{"formula": "SrMgPd", "sg": "P21/c", "xc": "r2SCAN", "mean interband contribution to Im ε between 800 and 2500 nm": 35.9, "⟨σ_abs⟩/V over the 700–1350 nm band for a small sphere in H₂O [μm² per μm³]": 5.5, "⟨σ_abs⟩/V over the 400–700 nm band for a small sphere in H₂O [μm² per μm³]": 34.8}
{"formula": "defect chalcopyrite CdGa2Te4", "sg": "I-4", "xc": "r2SCANh", "volume [Å^3/atom]": 33, "measured": "volume = 31.32 Å³/atom (diffraction)"}
{"formula": "MgCd2Te3", "sg": "Cc", "xc": "derived from AMSET without the carriers' screening of phonons (r2SCAN's bands fitted to HSE06's, with spin-orbit coupling), and from the phonons' Boltzmann equation (r2SCAN+rVV10)", "maximum p-type thermoelectric figure of merit at 900 K (κL scaled from 300 K)": 0.847}
{"formula": "NiZnAl4", "sg": "I4/mcm", "case": "(001) face, no spin", "xc": "r2SCAN", "work function φ [eV]": 4.3}
{"formula": "RbTaS5", "sg": "P21/c", "case": "(10-1) face", "xc": "r2SCAN", "surface energy [J/m²]": 0.1}
{"formula": "cubic perovskite RbPaO3", "case": "(100) face", "xc": "r2SCAN", "surface energy [J/m²]": 0.9}
{"formula": "BaTa8O14", "sg": "Pbam", "xc": "HSE06", "calculated smallest valence-to-conduction band separation at the same k-point [eV]": 1.07}
{"formula": "Ga3VO7", "sg": "R3m", "xc": "Boltzmann equation in r2SCAN", "fractional contribution of intermode tunnelling to κph at T = 300 K from the phonon Boltzmann equation in r2SCAN [%]": 11.10, "r2SCAN Boltzmann-transport lattice thermal conductivity anisotropy (highest/lowest direction) at 300 K": 1.06, "lattice contribution to the thermal conductivity along the least conducting axis at 300 K, calculated by solving the BTE with the r²SCAN functional [W/m-K]": 4.10, "r2SCAN BTE mode-averaged phonon linewidth normalized by frequency at 300 K [%]": 3.83, "isotropic average of the lattice thermal conductivity tensor at 300 K (Boltzmann transport, r2SCAN meta-GGA) [W/m-K]": 4.26, "isotropically averaged lattice contribution to the thermal conductivity for a crystallite size of 20 nm at 300 K (DFT, r2SCAN) [W/m-K]": 2.31}
{"formula": "ordered MgGeAs0.5P1.5", "sg": "C2", "xc": "r2SCAN+rVV10", "magnetic moment [μ_B/atom]": 0.0}
{"formula": "Mg2Ge3O8", "sg": "P63mc", "case": "temperature: 300", "xc": "r2SCAN", "lattice thermal conductivity along the c axis at 300 K (BTE, r2SCAN) [W/m-K]": 9.40}
{"formula": "Sr2ZnAsN", "sg": "P21/m", "case": "temperature: 300", "xc": "Boltzmann equation in r2SCAN", "isotropic average of the lattice thermal conductivity tensor at 300 K (Boltzmann transport, r2SCAN meta-GGA) [W/m-K]": 3.77, "lattice contribution to the thermal conductivity along the least conducting axis at 300 K, calculated by solving the BTE with the r²SCAN functional [W/m-K]": 2.57, "r2SCAN Boltzmann-transport lattice thermal conductivity anisotropy (highest/lowest direction) at 300 K": 2.03, "r2SCAN BTE mode-averaged phonon linewidth normalized by frequency at 300 K [%]": 1.58, "fractional contribution of intermode tunnelling to κph at T = 300 K from the phonon Boltzmann equation in r2SCAN [%]": 3.08}
{"formula": "MnBrF", "sg": "Pmmn", "xc": "HSE06", "calculated band-gap energy [eV]": 4.4}
{"formula": "HfIrCu", "sg": "Cmcm", "xc": "phonons alone in r2SCAN, at 300 K", "electron λ_mfp (300 K, r2SCAN) [nm]": 6.7}
{"formula": "Cu2Se3", "sg": "Pmma", "case": "(010) face", "xc": "r2SCAN", "work function φ [eV]": 5.4}
{"formula": "ZrTe3", "sg": "P21/m", "xc": "rev-vdW-DF2", "volume [Å^3/atom]": 29, "measured": "volume = 28.95 Å³/atom (293 K, diffraction)"}
{"formula": "Sc7ZrN8", "sg": "Fm-3m", "xc": "r2SCAN", "volume [Å^3/atom]": 11}
{"formula": "Ba5Bi3F", "sg": "Pnma", "xc": "HSE06", "remark": "with a line 92% as strong at 51 cm⁻¹", "dominant Raman peak frequency from the HSE06 hybrid functional [cm-1]": 59}
{"formula": "CoOs", "sg": "Pmma", "xc": "r2SCAN+DMFT at 600 K with a fixed double counting, paramagnetic, with an assumed rate for phonons", "remark": "with mostly assumed scattering", "DMFT resistivity at 600 K [μΩ cm]": 25, "thermopower at 600 K from DMFT [uV/K]": -5.5}
{"formula": "MnCoP", "sg": "Pnma", "xc": "r2SCAN", "bulk modulus B0 [GPa]": 172}
{"formula": "ErAl3Ge3", "sg": "R-3", "xc": "HSE06", "phonon mean free path at 50% cumulative lattice thermal conductivity at 300 K (BTE, HSE06) [nm]": 92.5, "Γ_4ph/Γ_total of heat-carrying modes (300 K, BTE, HSE06) [%]": 4.0}
{"formula": "Zr2ZnN", "sg": "P63/mmc", "xc": "Meep, on r2SCAN", "wire-grid ER (365 nm) [dB]": 24.6, "wire grid polariser transmission at 365 nm [%]": 66}
{"formula": "Ba3NbAs3O", "sg": "Pnma", "xc": "DD-r2SCANH with spin-orbit coupling", "excess of the smallest direct bandgap over the fundamental bandgap at the DD-r2SCANH level [eV]": 0.04}
{"formula": "Th3NpN6", "sg": "R-3", "xc": "r2SCAN", "ΔEf [eV atom⁻¹]": -1.8}
{"formula": "Ba2ZnO3", "sg": "C2/c", "xc": "r2SCAN+rVV10", "maximum acousto-optical figure of merit n⁶p²/(ρv³) for longitudinal sound waves [10⁻¹⁵ s³/kg]": 1.27, "Brillouin figure (n⁷p²/ρv)_max [10⁻⁹ m² s/kg]": 54.5, "pressure coefficient of the mean refractive index [10⁻³ per GPa]": 3.26, "highest photoelastic stress coefficient [per TPa]": 3.80}